[r2SCAN+rVV10 shifted to the HSE06 gap] YPaS4 [C2/m]: refractive index at 589 nm (nearly perpendicular to the bc plane) = 2.31, refractive index at 589 nm (along b) = 2.69, refractive index at 589 nm (at 6° from c) = 2.73
[r2SCAN shifted to the HSE06 gap] Li7PuO6 [R3]: refractive index at 589 nm (across c) = 1.84, refractive index at 589 nm (along c) = 1.91
[r2SCAN+rVV10 shifted to the HSE06 gap] Tl4Y3UTe8 [R-3m]: refractive index at 589 nm (across c) = 3.14, refractive index at 589 nm (along c) = 3.29
[r2SCAN+rVV10 shifted to the HSE06 gap] RbAgCu2Cl4 [I222]: refractive index at 589 nm (along a) = 1.88, refractive index at 589 nm (along b) = 1.84, refractive index at 589 nm (along c) = 1.85
[r2SCAN shifted to the HSE06 gap] NaNiPS4 [I4/mcm]: refractive index at 589 nm (across c) = 2.06, refractive index at 589 nm (along c) = 2.55
[r2SCAN shifted to the HSE06 gap] RbTlBeF4 [P21/m]: refractive index at 589 nm (at 48° from a) = 1.58, refractive index at 589 nm (at 32° from c) = 1.58, refractive index at 589 nm (along b) = 1.59
[r2SCAN shifted to the HSE06 gap] KNaSi2O5 [P21/c]: refractive index at 589 nm (along a) = 1.55, refractive index at 589 nm (along b) = 1.55, refractive index at 589 nm (along c) = 1.56
[r2SCAN+rVV10 shifted to the HSE06 gap] KPb2Cl5 [P21/c]: refractive index at 589 nm (along b) = 2.08, refractive index at 589 nm (at 20° from c) = 2.08, refractive index at 589 nm (at 20° from a) = 2.09
[r2SCAN shifted to the HSE06 gap] AlP3O9 [Cc]: refractive index at 589 nm (along b) = 1.57, refractive index at 589 nm (at 47° from a) = 1.59, refractive index at 589 nm (at 10° from c) = 1.59; vs experimental value: AlP3O9 (I-43d): refractive index = 1.545 (powder, at 589 nm, grain immersion)
[r2SCAN+rVV10 shifted to the HSE06 gap] Cs2CrVS4 [Fddd]: refractive index at 589 nm (along a) = 3.59, refractive index at 589 nm (along b) = 2.11, refractive index at 589 nm (along c) = 2.08
[r2SCAN shifted to the HSE06 gap] ZnSnAsP [R3m]: refractive index at 589 nm (across c) = 3.71, refractive index at 589 nm (along c) = 4.63
[r2SCAN shifted to the HSE06 gap] Li2AgCl3 [Fdd2]: refractive index at 589 nm (along a) = 1.70, refractive index at 589 nm (along b) = 1.70, refractive index at 589 nm (along c) = 1.69